trigonal Ta2WMoN4 (space group P3m1) (at 8 GPa) was studied in GGA-PBEsol, where its density of states within about 0.2 eV of the Fermi level equals 0.291 states/eV per atom. Within HISS, CuAuSn6 (space group R-3) is found to have a density of states within about 0.2 eV of the Fermi level of 0.405 states/eV per atom. Within r²SCAN-L, C54 titanium digermanide (space group Fddd) is found to have a density of states within about 0.2 eV of the Fermi level of 0.360 states/eV per atom. ZrFeCo4 (space group F-43m) was studied in HSE06 hybrid DFT, where its density of states within about 0.2 eV of the Fermi level equals 0.339 states/eV per atom, its spin polarisation near the Fermi level equals 6.17 % and its largest spin moment on one atom equals 3.292 μB. RhCo6 (space group C2/m) (+1.5% biaxial strain in the (001) plane, other dimensions held) was studied in r2SCAN meta-GGA, where its density of states within about 0.2 eV of the Fermi level equals 0.745 states/eV per atom, its spin polarisation near the Fermi level equals -59.73 %, its largest spin moment on one atom equals 1.980 μB, its energy relative to the unstrained cell equals 6.885 meV/atom and its mean in-plane stress, positive in tension equals 6.651 GPa. monoclinic CdTiVO4 (space group Cm) (on the lattice of MnTiVO4) was studied in r2SCAN meta-GGA, where its density of states within about 0.2 eV of the Fermi level equals 0.297 states/eV per atom, its spin polarisation near the Fermi level equals 86.68 % and its largest spin moment on one atom equals 2.223 μB. hexagonal HfSb (space group P63/mmc) was studied in SCAN, where its density of states within about 0.2 eV of the Fermi level equals 0.352 states/eV per atom. Within GGA-PBEsol, L12 TiPd3 (-3% biaxial strain in the (111) plane) is found to have a density of states within about 0.2 eV of the Fermi level of 0.511 states/eV per atom, a mean Fermi velocity of 2.264 10⁵ m/s, an energy relative to the unstrained cell of 39.03 meV/atom and a mean in-plane stress, positive in tension of -15.33 GPa. Within DFT-LDA, Heusler TiCo2Al (space group Fm-3m) (+1% uniaxial strain along [001]) is found to have a density of states within about 0.2 eV of the Fermi level of 0.806 states/eV per atom, a mean Fermi velocity of 2.438 10⁵ m/s, a spin polarisation near the Fermi level of 15.59 %, a largest spin moment on one atom of 0.275 μB, an energy relative to the unstrained cell of 0.546 meV/atom and a uniaxial stress, positive in tension of 0.989 GPa. Experimentally, unstrained TiCo2Al (Fm-3m) has an ordered moment of 0.35 μB (for Co). Sc2Ti2CrAl3 (space group I-4m2) was studied in GGA-PBEsol, where its density of states within about 0.2 eV of the Fermi level equals 0.581 states/eV per atom. Within optB86b-vdW, orthorhombic PdNiCuSn (space group Pmmm) (+2.4% shear strain between [001] and [010]) is found to have a density of states within about 0.2 eV of the Fermi level of 0.440 states/eV per atom, a mean Fermi velocity of 5.802 10⁵ m/s, an energy relative to the unstrained cell of 1.282 meV/atom and a shear stress of 1.262 GPa. Within WC, B2 RhFe (space group Pm-3m) (on the lattice of RhGa) is found to have a density of states within about 0.2 eV of the Fermi level of 1.091 states/eV per atom, a mean Fermi velocity of 2.924 10⁵ m/s, a spin polarisation near the Fermi level of -80.37 % and a largest spin moment on one atom of 3.203 μB. Measurements on unstrained RhFe (CsCl type, Pm-3m) find an ordered moment of 3.3 μB (for Fe, antiferromagnetic state, low temperature, near-equiatomic). cubic Li2RhGa (space group F-43m) was studied in N12, where its density of states within about 0.2 eV of the Fermi level equals 0.335 states/eV per atom and its mean Fermi velocity equals 7.709 10⁵ m/s. orthorhombic In2B2NAs3 (space group Amm2) was studied in BLYP, where its density of states within about 0.2 eV of the Fermi level equals 0.430 states/eV per atom. cubic LuTl3 (space group Pm-3m) was studied in DFT-LDA (remark: doubtful), where its density of states within about 0.2 eV of the Fermi level equals 0.463 states/eV per atom. Within LAK, tetragonal Mo3Ga2 (space group P4/mbm) (on the lattice of Mo3Al2) is found to have a density of states within about 0.2 eV of the Fermi level of 0.687 states/eV per atom. Within DFT-LDA, tetragonal CoAu7Si2 (space group I4/mmm) (on the lattice of CoPt7Si2) (remark: doubtful) is found to have a density of states within about 0.2 eV of the Fermi level of 0.806 states/eV per atom and a spin polarisation near the Fermi level of -58.66 %. Within r2SCAN meta-GGA, hexagonal ScCo3B2 (space group P6/mmm) (+1.5% shear strain between [11-20] and [0001]) is found to have a density of states within about 0.2 eV of the Fermi level of 0.505 states/eV per atom, an energy relative to the unstrained cell of 1.151 meV/atom and a shear stress of 2.445 GPa. TiZn2Al5 (space group C2/m) (+1% biaxial strain in the (010) plane) was studied in GGA-PBEsol, where its density of states within about 0.2 eV of the Fermi level equals 0.345 states/eV per atom, its energy relative to the unstrained cell equals 1.832 meV/atom and its mean in-plane stress, positive in tension equals 1.799 GPa. rhombohedral Ca2Ni3As (space group R-3m) was studied in r2SCAN meta-GGA, where its density of states within about 0.2 eV of the Fermi level equals 0.540 states/eV per atom. Within GGA-PBEsol, Ag2CuAlSe4 (space group I-4) is found to have a density of states within about 0.2 eV of the Fermi level of 0.720 states/eV per atom. Within MS1, tetragonal Ir4MgZnAl2 (space group I4/mmm) is found to have a density of states within about 0.2 eV of the Fermi level of 0.317 states/eV per atom. monoclinic TiZnCd2In3 (space group C2/m) was studied in vdW-DF, where its density of states within about 0.2 eV of the Fermi level equals 0.360 states/eV per atom. orthorhombic TiAgCoCu (space group Pmmm) (on the lattice of TiRhCoCu) was studied in MS2, where its density of states within about 0.2 eV of the Fermi level equals 0.904 states/eV per atom, its mean Fermi velocity equals 2.252 10⁵ m/s, its spin polarisation near the Fermi level equals 24.45 % and its largest spin moment on one atom equals 0.979 μB. cubic perovskite SrNbO3 (space group Pm-3m) (-1% biaxial strain in the (001) plane) was studied in r2SCAN meta-GGA, where its density of states within about 0.2 eV of the Fermi level equals 0.239 states/eV per atom, its energy relative to the unstrained cell equals 3.400 meV/atom and its mean in-plane stress, positive in tension equals -4.091 GPa. Within DFT-LDA, trigonal Hf3B2N (space group P-3m1) (+2.4% uniaxial strain along [0001]) is found to have a density of states within about 0.2 eV of the Fermi level of 0.322 states/eV per atom. Within r2SCAN meta-GGA, tetragonal Ti2MnFeIr2Al2 (space group P-4m2) is found to have a density of states within about 0.2 eV of the Fermi level of 0.423 states/eV per atom, a spin polarisation near the Fermi level of -94.96 %, a largest spin moment on one atom of 1.447 μB and an orbital moment of the most magnetic element of 0.062 μB. Within vdW-DF-cx, tetragonal NaFeP (space group P4/nmm) (at 3 GPa) is found to have a density of states within about 0.2 eV of the Fermi level of 0.439 states/eV per atom. trigonal V2ZrS4Te2 (space group P-3m1) (on the lattice of Hf2ZrS4Te2) was studied in r²SCAN+rVV10, where its density of states within about 0.2 eV of the Fermi level equals 0.484 states/eV per atom, its spin polarisation near the Fermi level equals 78.18 % and its largest spin moment on one atom equals 1.634 μB. Within r²SCAN+SOC, tetragonal MoAg4 (space group I4/mmm) is found to have a density of states within about 0.2 eV of the Fermi level of 0.393 states/eV per atom. Zr2VFe3 (space group R-3m) (spins parallel) was studied in BLYP, where its density of states within about 0.2 eV of the Fermi level equals 0.972 states/eV per atom, its spin polarisation near the Fermi level equals -23.30 % and its largest spin moment on one atom equals 0.884 μB. Within HSE06 hybrid DFT, monoclinic TlKIn2O2 (space group Cm) (at 2 GPa) is found to have a density of states within about 0.2 eV of the Fermi level of 0.051 states/eV per atom.